Calculations on ZrMoN2 (P-3m1) with SevenNet-l3i5 (machine-learned potential) yield a V/N of 11.4 A^3/atom. Calculations on B2NP (P-6m2) with PBE+D3(BJ) yield a V/N of 13.2 A^3/atom. With r2SCAN, we obtain for half-Heusler NiTiSb a V/N of 17.2 A^3/atom. Measurements on it find a volume of 16.87 Å³/atom (diffraction). With PBEsol, we obtain for HfTlAlAs2 (P-4m2) a V/N of 26.0 A^3/atom. Calculations on CoAu2AgSn4 (P2/m) (+1% uniaxial strain along [010]) with PBEsol yield a V/N of 20.7 A^3/atom. With MEAM (force field), we obtain for FeCoNi (Imm2) (biaxial ε_∥ = +1%, (001) plane) a V/N of 11.5 A^3/atom. Calculations on Ti6Fe7Al16 (Immm) with PBE yield a V/N of 14.3 A^3/atom. With PET-MAD-S 1.6 (machine-learned potential), we obtain for Cr3Ru3P2 (Pm) a V/N of 12.6 A^3/atom.